ordered GaSe0.5S0.5, free-standing 2D crystal, parallel bilayer, S-on-Ga stacking by HSE06@PBE (remark: doubtful) -> ionization energy 5.87 eV
NbWAlC [P63mc] by PBEsol -> volume 13.7 Å³/atom
SiSSe, sheet, two layers, parallel, Se over Se by HSE06@PBE (remark: doubtful) -> electron affinity 5.20 eV
platinum diselenide (PtSe2), free-standing 2D crystal, two monolayers stacked with a 180° twist, selenium above deeper-lying selenium by LDA (remark: doubtful) -> ionization energy 5.10 eV
C1 Hf4 N1 [I-4m2] by AM05 -> volume 15.7 Å³/atom
ordered TaSi0.5Ge0.5 [Pmm2] by PBEsol -> density of states within about 0.4 eV of the Fermi level 0.404 states/eV per atom
H3 Mg1 Tl1 [Pm-3m] by LDA (remark: doubtful: it includes the strain energy of another functional's geometry) -> formation energy 0.07 eV/atom
cadmium(II) fluoride (CdF2), free-standing 2D crystal by PBE+D3(BJ) -> computed band gap 3.84 eV
C1 N1 Nb1 Ta1 [Pmma], superlattice with 1/1 periodicity by PBE -> computed band gap 0.00 eV
ordered Ta0.5Nb0.5N [P-6m2] by PBE -> density of states within about 0.4 eV of the Fermi level 0.095 states/eV per atom
omeiite (OsAs2) [Pnnm] by GW (G0W0@PBE) -> computed band gap 0.84 eV; vs measured: band gap 0.9 eV (powder, 300 K, optical reflectance)
ordered MnCoSb0.5As0.5 [P-4m2], superlattice with 1/1 periodicity by r2SCAN (remark: doubtful: it includes the strain energy of another functional's geometry) -> formation energy -0.22 eV/atom
AgCu3Ni2AlSn [Pmm2], 1 + 1 superlattice by PBEsol -> formation energy -0.12 eV/atom
Co1 Cu2 Ni2 Pt1 [P3m1], superlattice with 2/2 periodicity by PBEsol -> net magnetic moment 0.47 μB/atom
Ba1 Br1 P1 [Cc] by WC -> computed band gap 0.23 eV
ordered Mg0.5Cd0.5GeAs2 [P222_1], superlattice with 2/2 periodicity by r2SCAN -> mean distance from Mg to its 4 nearest neighbours 2.614 Å
Au1 Pd2 [P-3m1] by r2SCAN -> density of states within about 0.4 eV of the Fermi level 0.983 states/eV per atom
Cd2Zn2Se2TeS [P3m1], 1 + 1 superlattice by PBE -> mean electron effective mass 0.09 m_e
bismuth(III) sulfide (Bi2S3), free-standing 2D crystal, bilayer, 0° twist, S over deeper-lying S by HSE06@PBE -> computed smallest direct gap 1.423 eV
Al1 La1 O6 Y2 [R3] by r2SCAN -> lattice constant a 5.637 Å, lattice constant c 14.77 Å, density 5.391 g/cm³, mean distance to the nearest neighbour 2.061 Å, mean distance from Y to its 6 nearest neighbours 2.285 Å
defect chalcopyrite mercury thiogallate by PBEsol -> volume 22.2 Å³/atom; vs measured: volume 22.21 Å³/atom (diffraction)
ordered Mg0.5Cd0.5O [P-4m2] by SevenNet-0 (machine-learned potential) -> shear modulus (Hill average) 30.02 GPa, Young's modulus (Hill average) 82.03 GPa, elastic constant C11 155.8 GPa, elastic constant C12 56.15 GPa, elastic constant C13 92.73 GPa, elastic constant C33 125.5 GPa
ordered BaZr0.5Ti0.5O3 [Pmm2] by r2SCAN -> lattice constant a 4.115 Å, lattice constant b 8.133 Å, lattice constant c 4.181 Å, density 6.050 g/cm³, mean distance to the nearest neighbour 2.141 Å, mean distance from Ba to its 12 nearest neighbours 2.916 Å
Au1 In1 Se2, free-standing 2D crystal, 2L, θ = 180°, Au atop Se by PBE+D3 (remark: doubtful) -> work function 4.20 eV
NiAs-type NiBi [P63/mmc] by PBEsol -> volume 18.9 Å³/atom
PtSeTe, sheet, two layers, turned 180°, Te over Se by HSEsol -> computed smallest direct gap 0.959 eV
hcp Ru [P63/mmc] by PBEsol -> density of states within about 0.4 eV of the Fermi level 0.807 states/eV per atom, Drude plasma energy (mean over directions) 8.907 eV, Drude plasma energy (in the basal plane) 8.557 eV, Drude plasma energy (along c) 9.567 eV, resistivity times mean free path, ρλ (mean over directions) 4.581 10⁻¹⁶ Ω m², resistivity times mean free path, ρλ (in the basal plane) 5.123 10⁻¹⁶ Ω m²; vs measured: Ru (P63/mmc): product of resistivity and mean free path 5.06 10⁻¹⁶ Ω m² (film, by Fuchs' model, Fuchs-Sondheimer fit of resistivity against thickness)
Br3 Cd1 Cl3 Cs2 Pb1 [R3m], superlattice with 1/1 periodicity by AM05 -> computed band gap 2.03 eV
Co1 Cu2 Ni4 Pt1 [P3m1], superlattice with 2/2 periodicity by PBEsol -> volume 11.5 Å³/atom
ordered Sn0.5Ge0.5Se0.5Te0.25S0.25 [Pm], superlattice with 2/2 periodicity by r²SCAN+rVV10 (remark: doubtful) -> mean electron effective mass 0.25 m_e
Al3 As2 Sb1 [P3m1] by PBEsol+D3 -> computed band gap 0.53 eV
C1 Mo2 N1 Ru1 Ti1 [Pmm2], superlattice with 2/2 periodicity by r2SCAN -> formation energy -0.39 eV/atom